At the r2SCAN+rVV10, at 300 K with vibrations level, monoclinic Ba(OH)2·H2O in Cm, monoclinic shows a volume at 300 K with vibrations by r2SCAN of 10.29 Å³ per atom.
According to r2SCAN, at 300 K with vibrations, rhombohedral AlCoO6Pr2 in R-3, rhombohedral has a volume at 300 K with vibrations by r2SCAN of 10.88 Å³ per atom.
At the r2SCAN, at 300 K with vibrations level, hexagonal GeNaO4Rh in P-6, hexagonal shows a volume at 300 K with vibrations by r2SCAN of 10.23 Å³ per atom.
At the r2SCAN, at 300 K with vibrations level, cubic O3TlU in Pm-3m, cubic shows a volume at 300 K with vibrations by r2SCAN of 16.36 Å³ per atom.
At the r2SCAN, at 300 K with vibrations level, orthorhombic BeO3Si in Aem2, orthorhombic shows a volume at 300 K with vibrations by r2SCAN of 10.61 Å³ per atom.
At the r2SCAN, at 300 K with vibrations level, rhombohedral AuF6Li in R-3, rhombohedral shows a volume at 300 K with vibrations by r2SCAN of 12.75 Å³ per atom.
According to r2SCAN, at 300 K with vibrations, cubic F2LiNa in Fd-3m, cubic has a volume at 300 K with vibrations by r2SCAN of 10.47 Å³ per atom.
According to r2SCAN, at 300 K with vibrations, alabandite (MnS) has a volume at 300 K with vibrations by r2SCAN of 17.52 Å³ per atom. Experimentally, MnS (Fm-3m) has a volume of 17.82 Å³/atom (diffraction).
According to r2SCAN, at 300 K with vibrations, tetragonal GeO8Th2Ti in I-4m2, tetragonal has a volume at 300 K with vibrations by r2SCAN of 14.73 Å³ per atom.
At the r2SCAN, at 300 K with vibrations level, scheelite-type CaO4W shows a volume at 300 K with vibrations by r2SCAN of 13.18 Å³ per atom. Experimentally, it has a volume of 13.03 Å³/atom (diffraction).
At the r2SCAN, at 300 K with vibrations level, tetragonal RhRuVZn in P4/nmm, tetragonal shows a volume at 300 K with vibrations by r2SCAN of 13.36 Å³ per atom.
At the r2SCAN, at 300 K with vibrations level, hexagonal B4TiZr in P6/mmm, hexagonal shows a volume at 300 K with vibrations by r2SCAN of 9.49 Å³ per atom.